BiTeCl (P63mc): theory against experiment

Lattice constant c: lab: 12.35 Å (single crystal, X-ray diffraction); 12.399 Å (hexagonal layered low-pressure phase, single crystal, single-crystal XRD); 12.39 Å (hexagonal layered BiTeCl, x-ray powder diffraction) | calculated: rev-vdW-DF2 12.56 Å; HSE06+D3 12.21 Å; LDA 12.1 Å; revTPSS 14.24 Å; PBE 13.98 Å; r²SCAN-L 13.03 Å; r2SCAN 13.11 Å; vdW-DF-cx 12.59 Å; LAK 12.73 Å; HSE06 13.69 Å; RPBE 15.87 Å; PBE0 13.69 Å; PBEsol 12.68 Å; PBE+D3 12.47 Å
Formation energy: lab: -165.2 kJ/mol, or -0.5709 eV/atom (formation enthalpy, 298 K, from decomposition vapour pressure data); -165 kJ/mol, or -0.571 eV per atom (formation enthalpy, give or take 0.023, at 298 K, from vapour pressures) | calculated: HSE06, corrected for spin-orbit coupling -0.548 eV/atom; r²SCAN0 -0.675 eV/atom; LAK -0.711 eV/atom; HSE06 -0.631 eV/atom; vdW-DF2 -0.704 eV/atom; vdW-DF3-opt2 -0.661 eV/atom; LDA -0.654 eV/atom; r2SCAN -0.696 eV/atom; r²SCAN+rVV10, corrected for spin-orbit coupling -0.641 eV/atom; vdW-DF-cx -0.638 eV/atom; PBE0 -0.638 eV/atom; PBEsol -0.603 eV/atom; PET-OMAD-S+D3(BJ) (machine-learned potential) -0.61 eV/atom; PBE -0.626 eV/atom
Lattice constant a: lab: 4.241 Å; 4.245 Å (hexagonal layered low-pressure phase, single crystal, single-crystal XRD) | calculated: PBE+D3 4.246 Å; optB86b-vdW 4.258 Å; revPBE+D3 4.228 Å; r²SCAN+D4 4.268 Å; LDA 4.202 Å; PBEsol 4.229 Å; r²SCAN0 4.27 Å; r²SCAN-L 4.29 Å; r²SCAN+D3 4.262 Å; r2SCAN 4.285 Å; PBE0 4.276 Å; vdW-DF3-opt2 4.262 Å; vdW-DF-cx 4.23 Å; r²SCAN+D3(BJ) 4.261 Å
Band gap: lab: 0.7 eV (polar hexagonal layered, optical spectroscopy) | calculated: r²SCAN+D3 1.53 eV; HSE06+D3 1.71 eV; TASK, on the r²SCAN+rVV10 structure 2.18 eV; r²SCAN+rVV10 1.51 eV; HSE06 1.81 eV; GLLB-SC 2.19 eV; HSE06, on the r²SCAN+rVV10 structure 1.80 eV; HSE06 with spin-orbit coupling, on the r²SCAN+rVV10 structure 0.77 eV; r2SCAN 1.62 eV; PBE0 2.38 eV; PBE 1.50 eV; LDA 1.06 eV; DD-RSH-CAM with spin-orbit coupling, on the r²SCAN+rVV10 structure 1.02 eV; r²SCAN0, on the r²SCAN+rVV10 structure 2.60 eV
Bulk modulus: lab: 29 GPa (hexagonal layered low-pressure phase, high-pressure powder XRD) | calculated: r²SCAN+rVV10 23.5 GPa